Simulation summary

K2GeF6 [Fm-3m] by r2SCAN => calculated minimum vertical band gap 7.392 eV
(100) MgAc<sub>2</sub>O<sub>4</sub> surface [I4/mmm], 7.9 Å film by HSE06 => calculated minimum vertical band gap 3.616 eV
(11-20) MgZn<sub>2</sub>P<sub>2</sub> surface [P-3m1], 7.8 Å film by WC => calculated minimum vertical band gap 0.869 eV
Pd2Se3 [Cmcm], sheet, 3 layers by HSE06+D3 => calculated minimum vertical band gap 1.158 eV
HgAsP, (11-20) slab, about 9 Å thick (on the ordered crystal's own axes), with N for the outermost P by HSE12s => calculated minimum vertical band gap 0.689 eV
(11-20) CaAg<sub>2</sub>Se<sub>2</sub> surface [P-3m1], 8.6 Å film by mBEEF => calculated minimum vertical band gap 1.329 eV
Hf3S2SeTe3 [P31m], sheet, 1 layer by HSE06+D3(BJ) => calculated minimum vertical band gap 1.268 eV
RuSe<sub>2</sub> [C2/m], ultrathin sheet, 1 layer by HSE06+D3(BJ) => calculated minimum vertical band gap 1.341 eV
(110) Ba<sub>2</sub>Pt<sub>3</sub> surface [Cmce], 4.9 Å film by HSE06 => calculated minimum vertical band gap 0.622 eV
(110) ZnCN<sub>2</sub> surface [I-42d], 6.2 Å film by HSE06 (remark: doubtful: the cells may differ in a second way, such as a distortion that only some of them made, so their differences needn't come from the stated change) => calculated minimum vertical band gap 5.316 eV
(001) BaCaSn surface [Pnma], 9.6 Å film by HSE06 => calculated minimum vertical band gap 0.616 eV
MgTaIrZn [F-43m] by HSE06 => calculated minimum vertical band gap 1.275 eV
InGa<sub>3</sub>PAs<sub>3</sub> [P1] by optPBE-vdW (remark: doubtful: the gap is so narrow that the bands may be crossed or inverted) => calculated minimum vertical band gap 0.132 eV
Al<sub>6</sub>AsSb<sub>5</sub> [C2] by HSE06 => calculated minimum vertical band gap 1.703 eV, harmonic mean of the directional hole effective masses 0.205 m0
(010) Pb<sub>2</sub>HgS<sub>2</sub>I<sub>2</sub> surface [C2/m], 11.1 Å film by r2SCAN => calculated minimum vertical band gap 2.512 eV
(110) Cd<sub>2</sub>SSe surface [I4<sub>1</sub>/amd], 3.9 Å film by HSE06 => calculated minimum vertical band gap 1.846 eV
(010) SnO surface [P2<sub>1</sub>2<sub>1</sub>2<sub>1</sub>], 10.9 Å film by PBEsol => calculated minimum vertical band gap 1.353 eV [expt.: bulk SnO (P4/nmm): smallest direct gap 2.27 eV]
(010) In<sub>2</sub>B<sub>2</sub>As<sub>3</sub>Sb surface [Cm], 7.4 Å film by optB88-vdW => calculated minimum vertical band gap 0.800 eV
Cs2AgAuCl2Br4 [I4/mmm], (100) surface, 7.5 Å film by HSE06 => calculated minimum vertical band gap 2.444 eV
InSbSe<sub>3</sub> [Pnma] by HISS => calculated minimum vertical band gap 1.908 eV [expt.: band gap 0.92 eV (optical measurement)]
PbCdOCl2 [P21/c] by HSE06 => calculated minimum vertical band gap 4.453 eV
GaVO<sub>4</sub> [C2/m] by HSE06 => calculated minimum vertical band gap 3.988 eV
Hf<sub>3</sub>ZrS<sub>2</sub>Se<sub>6</sub> [Pm] by HSE06+D3 => calculated minimum vertical band gap 1.358 eV
(010) K<sub>2</sub>PbSSe surface [P2<sub>1</sub>/m], 6.5 Å film by r2SCAN => calculated minimum vertical band gap 2.536 eV
Ga6Te2Se3S [Cm], sheet, 2 layers by rev-vdW-DF2 => calculated minimum vertical band gap 1.395 eV
(100) K<sub>2</sub>MgGeS<sub>4</sub> surface [C2], 7.1 Å film by HSE06 => calculated minimum vertical band gap 3.918 eV
(11-20) CsLiTiF<sub>6</sub> surface [P312], 5.3 Å film by PBEsol => calculated minimum vertical band gap 4.970 eV
SrMoO4 [Cmcm], (100) surface, 3.8 Å film by TASK => calculated minimum vertical band gap 5.444 eV
Bi<sub>3</sub>InSb<sub>2</sub>Te<sub>9</sub> [Cm], ultrathin sheet, 2 layers by HSE06+D3(BJ) => calculated minimum vertical band gap 0.897 eV, harmonic mean of the directional hole effective masses 1.067 m0
Zr2Sn2S7Se [Pm], sheet, 2 layers by HSE06+D3 => calculated minimum vertical band gap 1.130 eV
Pb5CdS6 [C2/m] by HISS+SOC => calculated minimum vertical band gap 1.121 eV, harmonic mean of the directional hole effective masses 0.360 m0
RbMgRhCl6 [P312], (11-20) surface, 6.2 Å film by HISS => calculated minimum vertical band gap 3.395 eV